First-principles data

NbV2O6 [No. 136] by r²SCAN → volume 10.5 Å^3/atom
jeppeite (K2Ti6O13) by r2SCAN+rVV10 → volume 12.6 Å^3/atom [experiment: volume 12.73 Å³/atom (diffraction)]
SrAuBi [No. 186] by GGA-PBE → volume 30.5 Å^3/atom [experiment: SrAuBi (P63/mmc): volume 28.80 Å³/atom (diffraction)]
Cs6RbPdTe2 [P1] by GGA-PBE → volume 61.3 Å^3/atom